Calculated properties

Task: estimate the PBE+rVV10L result for B2 ScCd (Pm-3m).
Answer: near-Fermi-level density of states (DOS, window half-width ≈ 0.2 eV) 1.067 states/eV per atom, ⟨v<sub>F</sub>⟩ 3.291 10⁵ m/s, intraband plasma frequency ω<sub>p</sub> (isotropic average) 4.117 eV and orientation-averaged ρλ product 11.51 10⁻¹⁶ Ω m²

Q: What does optB88-vdW give for Na (Im-3m)?
A: The near-Fermi-level density of states (DOS, window half-width ≈ 0.2 eV) is 0.433 states/eV per atom and the ⟨v<sub>F</sub>⟩ is 11.21 10⁵ m/s.

In experiments on unstrained Al (Fm-3m), the product of resistivity and mean free path is 7.6 10⁻¹⁶ Ω m² (single crystal, by Fuchs' model, residual resistivity against thickness). In experiments on unstrained Al (fcc, Fm-3m), the plasma energy is 14.75 eV (optical).
Task: estimate the DFT-PBEsol result for alpha-aluminum (+1% axial strain in the [110] direction).
Answer: near-Fermi-level density of states (DOS, window half-width ≈ 0.2 eV) 0.388 states/eV per atom, ⟨v<sub>F</sub>⟩ 14.89 10⁵ m/s, intraband plasma frequency ω<sub>p</sub> (isotropic average) 12.44 eV, orientation-averaged ρλ product 5.015 10⁻¹⁶ Ω m², strain energy per atom 0.826 meV atom⁻¹ and σ<sub>uniaxial</sub> (tensile > 0) 1.304 GPa

Task: estimate the DFT (LDA) result for LuTl3 (Pm-3m) (remark: doubtful).
Answer: near-Fermi-level density of states (DOS, window half-width ≈ 0.2 eV) 0.402 states/eV per atom and ⟨v<sub>F</sub>⟩ 7.964 10⁵ m/s